We ran PBEsol on HfTiSn4 (I422) and found that its cell volume per atom is 23.0 Å³/atom.
We ran optB86b-vdW on Mo4PtRh3 (No. 35) and found that its cell volume per atom is 14.6 Å³/atom.
When HP-Bi2O3 (-0.8% biaxial strain in the (10-10) plane) is calculated with r²SCANh+SOC, the cell volume per atom is 15.9 Å³/atom. When unstrained Bi2O3 (P-421c) is measured, the volume is 16.91 Å³/atom (diffraction).
When AuBiSr (No. 36) is calculated with PBEsol, the cell volume per atom is 28.4 Å³/atom. As measured, AuBiSr (P63/mmc) has a volume of 28.80 Å³/atom (diffraction).
We ran PBEsol on PZn (No. 2) and found that its cell volume per atom is 17.6 Å³/atom.
We ran r2SCAN on ScCoSi (P4/nmm) and found that its cell volume per atom is 15.1 Å³/atom.
We ran SCAN on NTiV2 (No. 129) and found that its cell volume per atom is 11.6 Å³/atom.
We ran r2SCAN on Li2O (No. 136) (started as Pnnm) and found that its cell volume per atom is 9.4 Å³/atom. In experiments on Li2O (Fm-3m), the volume is 8.19 Å³/atom (diffraction).